DFT results

Within DFT-LDA, sulfur (S) [Pbam, orthorhombic] (+2% [001] uniaxial strain) is found to have an average DOS within approximately ±0.2 eV of the Fermi level of 0.484 states/eV per atom, an average Fermi velocity of 7.870 10⁵ m/s and a uniaxial tensile stress (negative in compression) of 4.090 GPa.
Within PET-OMAD-S (machine-learned potential), ScCu6Al6 [Immm] is found to have an E_form of -0.36 eV/atom.
Within DFT (r2SCAN), CaH2GeO4 [I-42d, tetragonal] is found to have a lattice parameter a of 7.090 Å, a unit cell dimension c of 6.506 Å, a calculated density of 3.630 g/cm³ and an avg. NN distance r_NN of 1.430 Å.
Ti4WC5 [R-3m, rhombohedral] was studied in DFT (PBE), where its E_form equals -0.75 eV/atom.
Within DFT (PBEsol), a freestanding sheet of ordered MoS0.5Se1.5 (biaxial in-plane strain ε = +2.25%) is found to have an avg. NN distance r_NN of 2.467 Å, a distance between the outermost atomic planes of 3.326 Å, a minimum first-shell distance around S of 2.403 Å and a maximum first-shell bond length around sulfur of 2.412 Å.
AsTaO4 [Cmmm, orthorhombic] was studied in MACE-MPA-0+D3(BJ) (machine-learned potential), where its V/N equals 12.3 Å^3/atom.
Within r²SCAN+rVV10, In2NBr [P-6m2] is found to have a computed energy band gap of 0.00 eV.
Within DFT (PBEsol), NiCo4Fe5 [P4/mmm, tetragonal] (biaxially strained by -1% in the (001) plane) is found to have an out-of-plane strain normal to (001) of 1.611 %.
Within hybrid DFT (HSE06), a freestanding sheet of InBiSe2Te is found to have an electron affinity (EA) of 5.92 eV.
Na3SbS4 [I-43m] was studied in DFT (PBEsol), where its low-frequency dielectric constant equals 12.9.
Within revPBE, Mo2TaTi [Fm-3m, cubic] is found to have a computed energy band gap of 0.00 eV.
B2 TiCu [Pm-3m] was studied in DFT (PBE) (remark: doubtful), where its average DOS within approximately ±0.2 eV of the Fermi level equals 0.770 states/eV per atom, its average Fermi velocity equals 3.055 10⁵ m/s, its modulus of rigidity (Hill average) equals 44.42 GPa, its Young's modulus (Voigt–Reuss–Hill average) equals 119.5 GPa, its elastic modulus C11 equals 159.8 GPa and its elastic modulus C44 equals 67.44 GPa. As measured, TiCu (amorphous) has a Young's modulus of 96.7 GPa (293 K).
1T-hafnium diselenide was studied in vdW-DF2, where its average electron effective mass equals 0.59 m_0.
zinc arsenide (Zn3As2) [Ia-3, cubic] was studied in PET-OMat-S (machine-learned potential), where its V/N equals 21.2 Å^3/atom. In experiments on Zn3As2 (Pn-3m), the volume is 19.61 Å³/atom (diffraction).
Within PET-MAD-S 1.6 (machine-learned potential), NaAgBr2 [P3m1] is found to have an elastic modulus C44 of 13.38 GPa, a polycrystalline Poisson's ratio ν (Hill average) of 0.330, a longitudinal acoustic velocity (polycrystalline average) of 3.150 km/s, an aggregate shear-wave velocity V_S of 1.588 km/s and a Debye temperature derived from elastic moduli of 180.7 K.
Within DFT (r2SCAN), a freestanding sheet of Re2WS3Se3 (biaxial in-plane strain ε = +2%) (remark: doubtful) is found to have a valence band maximum below the vacuum level of 4.81 eV.
Ni5Ti [F-43m, cubic] (fixed ZrNi5 cell) was studied in LDA (VWN), where its average DOS within approximately ±0.2 eV of the Fermi level equals 1.121 states/eV per atom.
Sn2Pt [P31m, trigonal] was studied in DFT-LDA, where its V/N equals 21.7 Å^3/atom. In experiments on Sn2Pt (Fm-3m), the volume is 22.25 Å³/atom (diffraction).
Within DFT (PBE), zinc-blende gallium phosphide is found to have a bulk modulus B_0 of 76 GPa. As measured, it has a bulk modulus of 89 GPa (cubic).
Zr2Hf2CN2 [R3m, rhombohedral] (biaxially strained by +1.5% in the (0001) plane, cell otherwise fixed) was studied in SevenNet-l3i5 (machine-learned potential), where its energy difference ΔE with respect to the unstrained lattice equals 9.368 meV/atom and its avg. in-plane stress (+ = tension) equals 6.849 GPa.
Within SevenNet-0 (machine-learned potential), zinc silicon nitride (ZnSiN2) [P3m1, trigonal] (pressurized to 3 GPa) is found to have a V/N of 10.7 Å^3/atom.
A freestanding sheet of zirconium diselenide (ZrSe2) (fixed PtSe2 cell) was studied in DFT (r2SCAN), where its electron affinity (EA) equals 5.21 eV.
Within DFT (PBEsol), B2 MnNi (remark: without LO-TO splitting) is found to have a highest phonon wavenumber at q = 0 (without LO–TO splitting) of 257 cm^-1.
WNbCN [I-4m2] (on the lattice of WCrCN) was studied in DFT (PBEsol), where its average DOS within approximately ±0.2 eV of the Fermi level equals 0.430 states/eV per atom.
Within DFT (PBEsol), Ti2ZrSr3O9 [P4/mmm, tetragonal] (biaxially strained by +2% in the (110) plane, cell otherwise fixed) is found to have an average electron effective mass of 0.63 m_0.
Within DFT-LDA, hexagonal close-packed zirconium is found to have a V/N of 21.7 Å^3/atom. When Zr (P63/mmc) is measured, the volume is 23.28 Å³/atom (diffraction).
Within optB88-vdW, VWS2Se2 [P-6m2] (on the lattice of TaWS2Se2) is found to have a magnetic moment of 0.12 μB/atom.
Within DFT-LDA, B2Te5 [I4/m, tetragonal] is found to have an average electron effective mass of 0.33 m_0.
Within rVV10, Ge2Y2Te5 [P-3m1, trigonal] (remark: without LO-TO splitting) is found to have a highest phonon wavenumber at q = 0 (without LO–TO splitting) of 181 cm^-1.
Within DFT (PBEsol), ZrAl2BaO6 [R32, rhombohedral] is found to have a V/N of 10.8 Å^3/atom.
Within DFT (PBEsol), BiRbLi2I6 [Fm-3m, cubic] (remark: doubtful) is found to have a hole effective mass (harmonic mean over directions) of 1.378 m_0.
Within DFT-LDA, Co7Zr4Ge6 [Im-3m, cubic] (-0.5% [001] uniaxial strain) is found to have an average DOS within approximately ±0.4 eV of the Fermi level of 0.554 states/eV per atom.